crystal, space group, functional, volume per atom [Å3/atom], lab value
rhombohedral BiAlO₃, R3c, DFT-PBE, 11.4, -
Li₃BO₃ (lithium orthoborate), R3c, DFT-r2SCAN, 8.2, Li3BO3 (P21/c): volume = 8.74 Å³/atom (diffraction)
VCrAs₂, Pnnm, DFT-r2SCAN, 16.5, -
Cs₂NaGaAs₂, Ibam, DFT-PBE, 33.0, -
CaBeSiO₄, Cc, DFT-r2SCAN, 11.0, -
WMn₄SiB₂, I4/mcm, DFT-r2SCAN, 11.3, -
Rb₂GeTe₅, I4/mcm, r2SCAN+rVV10, 35.6, -
C2O2N2S2, C2/c, r2SCAN+D4, 14.1, -
LuAgOSe, P4bm, r2SCAN+D4, 17.5, -
TiO (titanium monoxide), P6̄2m, DFT-r2SCAN, 10.3, TiO (Fm-3m): volume = 9.89 Å³/atom (diffraction)
Cu₂PdCl₄, C2/m, HSEsol, 20.7, -
CsIn₂SbO₆, C2/m, DFT-r2SCAN, 19.3, -